Computed values

Within PBEsol+D3(BJ), a neutral P vacancy (site 2 of 2) in In3Al3P2Sb4 (P3m1) (36-atom cell) is found to have a calculated gap between filled and empty levels of 0.000 eV.
Within PBE, the (11-20) surface of LaLuO3 (P3m1) (3.8 Å film) is found to have an ionization potential of 4.57 eV.
Within PBE, Ge<sub>2</sub>Si<sub>3</sub>C<sub>3</sub>Sn<sub>2</sub> (R3m) is found to have an energy of formation of 0.56 eV per atom.
A P-for-Si substitution (next to 1 C) in Si<sub>7</sub>C (P-43m) (substitution level 1/28) was studied in MACE-MPA-0 (machine-learned potential), where its substitution energy equals -0.19 eV.
the baddeleyite-type TaNO(001) surface (film thickness 5.1 Å) was studied in r2SCAN (remark: doubtful: it includes the strain energy of another functional's geometry), where its surface energy equals 1.63 J/m².
Within PBE+D3(BJ), a sheet of ordered HfSe<sub>1.5</sub>S<sub>0.5</sub> (Cm) (layer count 3) is found to have an electron affinity of 5.12 eV.
fluorite-type strontium chloride (Fm-3m) was studied in HSE06@PBE, where its calculated widest gap near the Fermi level equals 6.563 eV and its calculated gap between filled and empty levels equals 6.563 eV. As measured, SrCl2 (Fm-3m) has a band gap of 7.5 eV (Cl K and L2).
the hexagonal sodium bismuthide(0001) surface (P6<sub>3</sub>/mmc) (film thickness 9.6 Å) was studied in HSEsol, where its electron affinity equals 2.60 eV.